DFT results

NiCu [P-6m2] | DFT (PBEsol) | cell parameter a: 2.467 angstrom | unit cell dimension c: 4.097 angstrom | mass per unit volume: 9.402 g/cm3 | average nearest-neighbour interatomic distance: 2.467 angstrom
IrNiSi2 [Pmn21], +0.75% shear strain between [100] and [001] | r2SCAN meta-GGA | theoretical electronic band gap: 0.00 eV
Ca2Au3Sb3O8 [R32, #155] | SevenNet-l3i5 (machine-learned potential) | lowest zone-center optical phonon frequency (negative if imaginary): -223.7 cm⁻¹
CrTeO6 [P4mm] | DFT (PBEsol) | cell parameter a: 5.167 angstrom | unit cell dimension c: 3.860 angstrom | mass per unit volume: 4.441 g/cm3 | average nearest-neighbour interatomic distance: 1.765 angstrom
HfZrGeTiO8 [I-4] | SevenNet-0 (machine-learned potential) | bulk modulus: 203 GPa
Sn2GeSeTe2 [P3m1] | DFT (PBE) | cell parameter a: 4.338 angstrom | unit cell dimension c: 11.01 angstrom | mass per unit volume: 5.961 g/cm3 | average nearest-neighbour interatomic distance: 2.948 angstrom
CrPSe4, two-dimensional crystal, both in-plane lattice constants changed by +1.5% | HSE06 hybrid DFT | largest single-site spin moment (m_max): 3.141 Bohr magnetons
CdTe | MACE-MPA-0 (machine-learned potential) | cell volume per atom: 36.8 Å3/atom [measured: volume 34.01 Å³/atom (diffraction)]